PBEsol gives IrSn4 in P4/nbm an atomic volume of 22.7 Å³ per atom. In the lab, IrSn4 (I41/acd) shows a volume of 22.66 Å³/atom (diffraction). PET-OMat-S (machine-learned potential) predicts that 1T-PdSe2 has an atomic volume of 20.7 Å³ per atom. Experimentally, PdSe2 (Pbca) has a volume of 21.20 Å³/atom (diffraction). N12 predicts that Zr3TiNb2Sb2 in I4mm has an atomic volume of 19.7 Å³ per atom. SOGGA predicts that NbPtSi2 in P4/nmm has an atomic volume of 14.8 Å³ per atom. PET-MAD-S 1.6 (machine-learned potential) predicts that rock salt TaC in Fm-3m has an atomic volume of 11.1 Å³ per atom. As measured, it has a volume of 11.04 Å³/atom (diffraction). MACE-MPA-0 (machine-learned potential) predicts that MgCdZn2Se4 in Cm has an atomic volume of 26.2 Å³ per atom. r2SCAN gives SrCu2Al3 in P6/mmm an atomic volume of 17.9 Å³ per atom. r2SCAN gives Cs2N3Br in P4/mbm an atomic volume of 27.8 Å³ per atom. r2SCAN gives Ti4NbN5 in Fmmm an atomic volume of 9.8 Å³ per atom. PBEsol gives NbMoCo5Pt in P1 an atomic volume of 12.0 Å³ per atom. r2SCAN+rVV10 gives IrPtSn4 in P4/mmm an atomic volume of 21.7 Å³ per atom. EAM (force field) gives WPd3Cu2 in P4/mmm (remark: doubtful: it relaxed to a cell whose proportions differ from the given one's by over 8%) an atomic volume of 14.6 Å³ per atom. r2SCAN predicts that CsGaH4 in Pnma has an atomic volume of 19.3 Å³ per atom. PBEsol predicts that Cu8TiPt2 in Cm has an atomic volume of 12.5 Å³ per atom. PBEsol gives Ba5Zn4Ga in P4/mmm an atomic volume of 31.8 Å³ per atom. SevenNet-0 (machine-learned potential) predicts that YGaO3 in R-3c has an atomic volume of 11.4 Å³ per atom. r2SCAN+D3(BJ) predicts that TaIr3Si2 in P4/mmm has an atomic volume of 13.7 Å³ per atom. r2SCAN gives Sr3LaMgIn3 in R3m an atomic volume of 33.1 Å³ per atom. PBEsol gives Ta2NiSi2 in C2/m an atomic volume of 13.8 Å³ per atom. r2SCAN+rVV10+SOC gives HfTi2Te3 in P-62c an atomic volume of 21.8 Å³ per atom. r2SCAN+D3(BJ)-ATM gives Hf8Au2SiGeC4 in Imm2 an atomic volume of 15.9 Å³ per atom. SevenNet-l3i5+D3(BJ) (machine-learned potential) gives K2AuBr5 in C2/m an atomic volume of 32.3 Å³ per atom. MEAM (force field) predicts that Ti7Co6 in R-3m has an atomic volume of 13.3 Å³ per atom. SevenNet-l3i5 (machine-learned potential) predicts that PdAuSnSb in P3m1 has an atomic volume of 22.4 Å³ per atom. SevenNet-l3i5 (machine-learned potential) gives BaPbZr2O6 in Imm2 an atomic volume of 15.4 Å³ per atom. r2SCAN+rVV10 gives Tl5InS4 in C2/m an atomic volume of 27.4 Å³ per atom. r2SCAN gives Po4S5O3 in P-43m an atomic volume of 20.4 Å³ per atom. LDA predicts that MgCd2ZnS4 in P-42m has an atomic volume of 22.3 Å³ per atom. PET-OMat-S (machine-learned potential) predicts that Fe8Co in I4/mmm has an atomic volume of 11.5 Å³ per atom. PBEsol gives Zr2In in C2/m an atomic volume of 21.9 Å³ per atom. PBEsol predicts that Mg3YLu2Ir2Au in Amm2 has an atomic volume of 20.0 Å³ per atom. HSE06 predicts that Rb2LiIrH6 in P-3m1 has an atomic volume of 15.4 Å³ per atom.